DFT results

Ge_In (3-fold site) in In₅GaN₃As₃ (space group P31m, No. 157) (6.67% Ge) was studied in LDA, where its lattice constant a equals 6.499 Å, its lattice constant c equals 6.483 Å, its mean distance from the doped site to its 3 nearest neighbours equals 2.467 Å and its change in volume per atom equals -0.267 %.

orthorhombic germanium monosulfide was studied in rev-vdW-DF2, where its lattice constant a equals 10.59 Å, its lattice constant b equals 3.687 Å, its lattice constant c equals 4.271 Å, its density equals 4.168 g/cm³, its mean distance to the nearest neighbour equals 2.457 Å and its mean spacing of the layers equals 5.297 Å. When it is measured, a = 10.44, b = 3.65, c = 4.3 Å (diffraction, on the paper's own axes) and the density is 4.24 g/cm³ (single crystal, 298 K).

Sn_Ti (next to 4 C and 2 N) in Ti₂CN (space group P4/mmm, No. 123) (1 in 16) was studied in PBE, where its lattice constant a equals 3.054 Å, its lattice constant c equals 4.322 Å, its mean distance from the doped site to its 6 nearest neighbours equals 2.214 Å and its change in volume per atom equals 2.232 %.

Within r²SCAN, As_Se in antifluorite lithium selenide (1 in 16) is found to have a lattice constant a of 5.980 Å and a change in volume per atom of 0.509 %.

Within r²SCAN+D3(BJ), Al8Se7S (space group Pm) is found to have a lattice constant a of 6.439 Å, a lattice constant b of 3.718 Å and a lattice constant c of 16.50 Å.

Within PBE, ScZnInO₄ (space group R3m, No. 160) is found to have a lattice constant a of 3.437 Å and a lattice constant c of 26.86 Å.

Mg7ZnO8 (space group P2/m) was studied in r²SCAN, where its lattice constant a equals 5.150 Å, its lattice constant b equals 2.975 Å, its lattice constant c equals 9.862 Å and its β of the conventional cell equals 100.0 °.

Within rev-vdW-DF2, vanadium at the Mo position in TiMoTe₄ (space group P6̄m2, No. 187) (1 in 4) is found to have a lattice constant a of 3.639 Å, a lattice constant c of 13.64 Å, a mean distance from the doped site to its 6 nearest neighbours of 2.709 Å and a change in volume per atom of -0.121 %.

Ga substituting for Al (next to 1 As and 3 Sb) in Al2AsSb (space group R3m) (1 in 14) was studied in PBEsol, where its lattice constant a equals 4.185 Å, its lattice constant c equals 20.56 Å, its mean distance from the doped site to its 4 nearest neighbours equals 2.563 Å and its change in volume per atom equals -0.179 %.

Bi substituting for Si in Si4Ge3C (space group P-43m) (1 in 16) was studied in PBE, where its lattice constant a equals 5.354 Å, its mean distance from the doped site to its nearest neighbour equals 2.586 Å and its change in volume per atom equals 3.230 %.

Within PBEsol, F_O (next to 2 Si) in GeSiN₂O (space group Cm, No. 8) (1 in 6) is found to have a lattice constant a of 5.671 Å, a lattice constant b of 9.171 Å, a lattice constant c of 5.021 Å, a mean distance from the doped site to its 2 nearest neighbours of 1.820 Å and a change in volume per atom of 1.860 %.

Within r²SCAN, Ti2VN3 (space group I4/mmm) is found to have a lattice constant a of 2.965 Å, a lattice constant c of 12.64 Å, a density of 5.642 g/cm³, a mean distance to the nearest neighbour of 2.062 Å and a shortest distance between two atoms of 2.025 Å.

Within PBE, Ge_Ga in GaInAsSb (space group Pmm2, No. 25) (25% Ge) is found to have a lattice constant a of 4.399 Å, a lattice constant b of 4.411 Å, a lattice constant c of 6.244 Å, a mean distance from the doped site to its 4 nearest neighbours of 2.665 Å and a change in volume per atom of 1.389 %.

Mg₂Sn₂As₃ (space group R3m, No. 160) was studied in PBE, where its lattice constant a equals 4.055 Å, its lattice constant c equals 35.37 Å, its density equals 5.051 g/cm³, its mean distance to the nearest neighbour equals 2.746 Å and its shortest distance between two atoms equals 2.646 Å.

Within PBEsol, bismuth oxysulfide (space group Fmmm, No. 69) is found to have a lattice constant a of 5.400 Å, a lattice constant b of 5.408 Å and a lattice constant c of 11.90 Å.

Within r²SCAN, Sb substituting for Ge (site 2 of 3) in SnGe3 (space group P-3m1) (1 in 24) is found to have a lattice constant a of 4.202 Å, a lattice constant c of 13.77 Å, a mean distance from the doped site to its 4 nearest neighbours of 2.759 Å and a change in volume per atom of 1.910 %.

Within PBEsol, Zr_Ta in TiTaSi₄ (space group F222, No. 22) (25% Zr) is found to have a lattice constant a of 4.818 Å, a lattice constant b of 8.276 Å, a lattice constant c of 8.604 Å, a mean distance from the doped site to its 10 nearest neighbours of 2.724 Å and a change in volume per atom of 1.629 %.

Ga₃P₂As (space group Cm, No. 8) was studied in r²SCAN, where its lattice constant a equals 12.95 Å, its lattice constant b equals 3.904 Å and its lattice constant c equals 11.05 Å.

Within r²SCAN, Cd₃Se₂Te (space group P6₃mc, No. 186) is found to have a lattice constant a of 4.441 Å and a lattice constant c of 21.76 Å.

PbSn₃O₄ (space group Amm2, No. 38) was studied in PBE+D3(BJ), where its lattice constant a equals 3.942 Å, its lattice constant b equals 7.625 Å, its lattice constant c equals 9.644 Å, its density equals 7.188 g/cm³, its mean distance to the nearest neighbour equals 2.226 Å and its mean spacing of the layers equals 4.822 Å.

Hf₂Zr₃VN₆ (space group C2, No. 5) was studied in PBEsol, where its lattice constant a equals 5.470 Å, its lattice constant b equals 9.520 Å, its lattice constant c equals 5.463 Å, its density equals 9.468 g/cm³, its mean distance to the nearest neighbour equals 2.210 Å and its mean distance from V to its 6 nearest neighbours equals 2.215 Å.

Within r²SCAN, Ag_Ca in CaMgF₄ (space group P4/mmm, No. 123) (1 in 4) is found to have a lattice constant a of 3.635 Å, a lattice constant c of 5.276 Å, a mean distance from the doped site to its 8 nearest neighbours of 2.315 Å and a change in volume per atom of -0.456 %.

Zn_Ru in RuPdSi₂ (space group Pmn2₁, No. 31) (25% Zn) was studied in PBE, where its lattice constant a equals 3.182 Å, its lattice constant b equals 5.701 Å, its lattice constant c equals 6.387 Å, its mean distance from the doped site to its 6 nearest neighbours equals 2.593 Å and its change in volume per atom equals 1.752 %.

MgTa2O6 (space group P42/mnm) was studied in PBE, where its lattice constant a equals 4.774 Å, its lattice constant c equals 9.253 Å, its density equals 7.594 g/cm³, its mean distance to the nearest neighbour equals 2.005 Å and its shortest distance between two atoms equals 1.988 Å. In the lab, it shows a = 4.713, c = 9.187 Å (trirutile).